Calculated properties

At the DFT-PBEsol level, ScVCd (I4mm) shows a lattice constant a of 2.836 Å, a lattice constant c of 13.42 Å, a density of 6.410 g/cm³ and a mean distance to the nearest neighbour of 2.836 Å.
According to LAK, Ga2S2Te (I4/mmm) (remark: doubtful: it includes the strain energy of another functional's geometry) has a formation energy of 0.07 eV per atom.
According to PET-OMat-S (machine-learned potential), InGaAsSb (R3m) has a lowest optical phonon at the zone centre (negative if imaginary) of 40.90 cm⁻¹.
According to PW91, ZrWCu6 (Pmm2) (remark: doubtful: it includes the strain energy of another functional's geometry) has a formation energy of 0.10 eV per atom.
According to GFN1-xTB (tight binding), w-BN (P63mc) (-1.5% biaxial strain in the (0001) plane) has a lowest optical phonon at the zone centre (negative if imaginary) of 459.1 cm⁻¹.
According to DFT-r2SCAN, ThCo2H2 (P6/mmm) has a density of states within about 0.2 eV of the Fermi level of 0.670 states/eV per atom.
At the GFN1-xTB (tight binding) level, ordered Ge0.25Si0.75C (Cm) (-1% biaxial strain in the (001) plane) shows a volume of 11.6 Å³ per atom.
According to WC, half-Heusler TaFeSb (F-43m) (-1% biaxial strain in the (001) plane) (remark: doubtful) has a mean electron effective mass of 0.32 electron masses.
According to PET-OMat-S (machine-learned potential), Cu2SbBr (R-3m) has a volume of 19.9 Å³ per atom.
At the DFT-PBEsol level, ordered GeS0.5Te0.5 (R-3m) shows a volume of 22.2 Å³ per atom.
According to DFT-PBEsol, LiCo2Tl (P63/mmc) has a net magnetic moment of 0.66 μB per atom.
At the DFT-PBEsol level, Sc2AlGaSiO8 (Cm) shows a computed band gap of 3.58 eV.
According to DFT (LDA), TaVS2Se2 (P3m1) has a net magnetic moment of 0.13 μB per atom.
According to DFT-PBEsol, NbNO (I41md) has a volume of 12.9 Å³ per atom. Experimentally, NbNO (P21/c) has a volume of 10.65 Å³/atom (diffraction).
According to DFT-PBEsol, ordered Mg0.4Zn0.6Se (R3m) has a volume of 23.8 Å³ per atom.
According to DFT-PBEsol, PbSnSeTe (P4/mmm) (+1.5% biaxial strain in the (001) plane) has a computed band gap of 0.00 eV.
At the DFT-PBEsol level, Sr2N (R-3m) (+2.4% uniaxial strain along [0001]) shows a mean transverse strain of -0.086 %.
According to DFT-r2SCAN, In3As2Sb (I-4m2) has an elastic constant C44 of 32.24 GPa, a Poisson's ratio (Hill average) of 0.290, a Vickers hardness (empirical estimate) of 3.833 GPa, a longitudinal speed of sound in a polycrystal of 3.929 km/s, a transverse speed of sound in a polycrystal of 2.137 km/s and an elastic Debye temperature of 226.7 K.
According to DFT-PBE, Er3Co8Sn4 (P6_3mc) has a lattice constant a of 8.865 Å and a lattice constant c of 7.410 Å.
According to DFT-r2SCAN, HgZnAl6 (P4/mmm) (+2.4% biaxial strain in the (110) plane, other dimensions held) (remark: doubtful) has an energy relative to the unstrained cell of 10.98 meV/atom.
At the DFT-PBE level, TaWAl (P-6m2) shows a density of states at the Fermi level of 0.611 states/eV per atom and a mean Fermi velocity of 4.786 10⁵ m/s.
At the PET-MAD-S 1.6 (machine-learned potential) level, ordered Cd0.25Mg0.75Te (P-4m2) shows a formation energy of -0.96 eV per atom.
At the DFT-r2SCAN level, ScTaO4 (P21) shows a computed smallest direct gap of 3.662 eV.
At the DFT (LDA) level, rock-salt TaC (Fm-3m) shows a density of states within about 0.2 eV of the Fermi level of 0.310 states/eV per atom and a mean Fermi velocity of 9.647 10⁵ m/s.
According to PBE+D3(BJ), zinc-blende CdS (F-43m) has a density of 4.770 g/cm³, a mean distance to the nearest neighbour of 2.537 Å, a lattice constant a of 5.859 Å and a shortest distance from Cd to another atom of 2.537 Å. Experiment gives CdS (F-43m) a density of 4.87 g/cm³ (hawleyite, calculated from X-ray cell) and a = 5.811 Å (zincblende, 300 K).
At the DFT (LDA) level, Co3Ag3Sn2 (R3m) shows a formation energy of 0.24 eV per atom.
At the DFT-r2SCAN level, Hf2ZrSnO8 (P1) (+2.4% uniaxial strain along [001], other dimensions held) shows an energy relative to the unstrained cell of 6.062 meV/atom and a uniaxial stress, positive in tension of 7.147 GPa.
At the PBE+D3 level, BaAl4 (I4/mmm) (+1.5% biaxial strain in the (001) plane) shows a lowest optical phonon at the zone centre (negative if imaginary) of 68.43 cm⁻¹.
According to DFT-r2SCAN, wurtzite MgSe has an elastic Debye temperature of 261.1 K.
According to DFT-PBEsol, WSn2 (P6_222) has a volume of 19.5 Å³ per atom.
At the DFT-PBE level, HfTi2VO8 (Pmmm) (+5.4% shear strain between [010] and [001]) (remark: doubtful) shows a density of states within about 0.4 eV of the Fermi level of 0.246 states/eV per atom and a spin polarisation near the Fermi level of 94.71 %.
At the MACE-MPA-0 (machine-learned potential) level, In6NP2As3 (P3m1) shows a bulk modulus of 62 GPa.